compound; symmetry; case; theory; remark; result; observed
RuTeS; No. 198; -; r2SCAN+rVV10; -; bulk modulus 146 GPa; -
CdTeO3; No. 61; -; hybrid DFT (HSE06); -; calculated band gap 4.79 eV; CdTeO3 (phase not stated): band gap 3.9 eV (direct)
CsPbH3; No. 160; -; DFT (r2SCAN); -; net moment 0.00 μB/atom; -
V2O5; No. 12; spin-paired calculation; r2SCAN+rVV10; -; volume 12.3 Å³/atom; V2O5 (C2/m): volume 12.42 Å³/atom (diffraction)
VMoO5F; No. 7; -; DFT (r2SCAN); -; net moment 0.00 μB/atom; -
IrV7O16; No. 65; -; r2SCAN+U; -; "largest atomic moment 0.88 μB; magnetisation 0.38 T; size of the spin polarisation at Fermi level 25 %; lead of parallel spins over the best other order 9 meV per magnetic atom"; -
Na2InAlSn4(11-2); No. 9; -; r2SCAN+rVV10; perhaps lowered by a distortion; surface energy 0.66 J/m2; -
KNi2CoO6; Cmcm; -; r2SCAN+U; -; calculated band gap 1.87 eV; -
rutile MgF2; -; -; hybrid DFT (HSE06); -; calculated least direct gap 9.54 eV; band gap 12.0 eV
InHf2O4N; No. 63; -; DFT (r2SCAN); -; "shear modulus 68 GPa; Young's modulus 180 GPa"; -
YScB2N4; No. 166; -; DFT (r2SCAN); -; net moment 0.00 μB/atom; -
Ga2O3; No. 206; temperature: 300, bands: hse06, carriers: electrons, doping: 19; AMSET (r2SCAN's bands fitted to HSE06's, with spin-orbit coupling); -; "mobility of electrons at 300 K by AMSET 354 cm²/(V s); mobility of electrons at 300 K by AMSET along the second-best axis 354 cm²/(V s); share of polar phonons in the pure crystal's scattering of electrons at 300 K 95 %; rate at which polar phonons scatter electrons in the pure crystal at 300 K 17.3 per ps; mobility with 10¹⁹ electrons per cm³ at 300 K by AMSET 197 cm²/(V s); conductivity with 10¹⁹ electrons per cm³ at 300 K by AMSET 316 S/cm"; Ga2O3 (β): electron mobility 184 cm²/(V s) (298 K, Hall mobility, highest reported)
HgAl2GeSb4; No. 121; -; hybrid DFT (HSE06); -; calculated band gap 0.68 eV; -
Ti5V2MnFe16Si8; I4/mmm; -; DFT (r2SCAN); -; "density 7.09 g/cm³; energy above competing phases 24 meV/atom; cohesive energy 5.05 eV/atom; states at Fermi level 0.11 per eV per atom"; -
Ti2NiB2; No. 65; -; DFT-PBEsol; -; "mean linear thermal expansion at 300 K in the full quasi-harmonic approximation by PBEsol 7.1 10⁻⁶/K; share of the positive part of the expansion at 300 K that modes with a negative Grüneisen parameter cancel, by PBEsol 0.00 %"; -
Ti4Ag9C3; No. 166; -; DFT (r2SCAN); -; phonon-limited resistivity at 300 K 11.1 μΩ cm; -